Calculated properties

crystal	symmetry	system	functional	remark	result	measured
KAu5	P6/mmm, hexagonal	-	PBE	-	formation energy per atom -0.23 eV/atom	-
CsCl-type SmCd	Pm-3m, cubic	-	PBEsol	-	unit-cell parameter a 3.813 angstrom; density ρ 7.872 g cm⁻³; average nearest-neighbour interatomic distance 3.302 angstrom	a = 3.771 Å (diffraction)
ordered WS0.5Se1.5	P3m1, trigonal	-0.75% biaxial strain in the (0001) plane	GFN1-xTB (tight binding)	-	V/N 18.1 Å³ per atom	-
MgP2SnS6	-	sheet, +1.6% biaxial strain in its plane	PBEsol	-	hole eff. mass (directional harmonic avg.) 0.768 m0; strain energy Es 3.414 meV/atom; average in-plane stress (tensile positive) 1.020 N/m	-
LiBaLaTeO6	F-43m	-	r2SCAN	-	unit-cell parameter a 8.000 angstrom; density ρ 6.574 g cm⁻³; average nearest-neighbour interatomic distance 2.117 angstrom; minimum first-shell distance around Ba 2.830 angstrom; first-shell Ba bond distance (max.) 2.830 angstrom	-
ordered Zr0.5Ti0.5O2	P-4m2, tetragonal	at 6 GPa	PBEsol	-	relative change in volume ΔV/V0 -3.077 %	-
WRe2SnTe8	Pm	at 2 GPa	PBE+D3(BJ)	-	near-Fermi-level density of states (DOS, window half-width ≈ 0.4 eV) 0.582 states/eV per atom	-
Sr3Ni2O5	Immm	-2.4% biaxial strain in the (100) plane	PBE	-	V/N 13.5 Å³ per atom	-
BaZn2PAs	P3m1, trigonal	-	LDA	-	V/N 21.7 Å³ per atom	-
Hf2WMo3N6	P3m1, trigonal	at 4.5 GPa	r2SCAN	-	near-Fermi-level density of states (DOS, window half-width ≈ 0.4 eV) 0.379 states/eV per atom	-
GaInAsSb	Pmm2, orthorhombic	-	PBEsol	-	formation energy per atom -0.13 eV/atom	-
Rh2Ni3Al10	P4/mmm, tetragonal	+4.5% biaxial strain in the (001) plane	PET-OMat-S (machine-learned potential)	-	V/N 17.0 Å³ per atom	-
TiSn2PtSe8	C2/m, monoclinic	-	MACE-MPA-0 (machine-learned potential)	-	lowest optical-branch frequency at the BZ center (negative for an imaginary mode) -60.09 1/cm	-
InCu7O4	C2/m, monoclinic	-	PBE	-	hole eff. mass (directional harmonic avg.) 1.442 m0	-
CaMg2N2	P-3m1, trigonal	-	SevenNet-l3i5 (machine-learned potential)	without LO-TO splitting	highest phonon wavenumber at q = 0 (without LO–TO splitting) 490 1/cm	-
Ni4MnGeO8	F-43m, cubic	-	r2SCAN	-	maximum spin magnetic moment on a single atom 3.480 Bohr magnetons	-
β-H2CdO2	-	-1.5% uniaxial strain along [0001]	MACE-MPA-0+D3(BJ) (machine-learned potential)	-	strain energy Es 0.377 meV/atom; longitudinal stress in uniaxial tension (+) or compression (−) -0.798 GPa	-
Ga2Al2NAs3	Amm2, orthorhombic	-	PBEsol	-	calculated band gap 0.00 eV	-
Zr4CN3	R-3m	+1.2% biaxial strain in the (0001) plane	PBEsol	-	V/N 12.2 Å³ per atom	-
Ti3Mo3C2N4	P-3m1	-	r2SCAN+D3(BJ)-ATM	-	formation energy per atom -0.73 eV/atom	-
K3SI	R3, rhombohedral	-	PET-MAD-S 1.6 (machine-learned potential)	-	G_VRH 6.03 GPa; aggregate Young's modulus Y (VRH) 15.60 GPa; elastic stiffness constant C11 20.13 GPa; elastic stiffness constant C12 8.91 GPa; elastic stiffness constant C13 9.64 GPa; elastic stiffness constant C33 16.41 GPa	-
Pb3HfTi2O9	Pm	-	PBEsol	doubtful	average nearest-neighbor distance at the 6-coordinate Hf site 2.080 angstrom	-
B20 CoSi	-	+1% biaxial strain in the (001) plane	PET-OMat-S (machine-learned potential)	without LO-TO splitting	highest phonon wavenumber at q = 0 (without LO–TO splitting) 422 1/cm	unstrained CoSi (B20 cubic, P213): highest zone-centre phonon = 423.4 cm⁻¹ (single crystal, 40 K, inelastic neutron scattering)
Al4P2AsSb	P-42m, tetragonal	-	LDA	-	calculated band gap 0.50 eV	-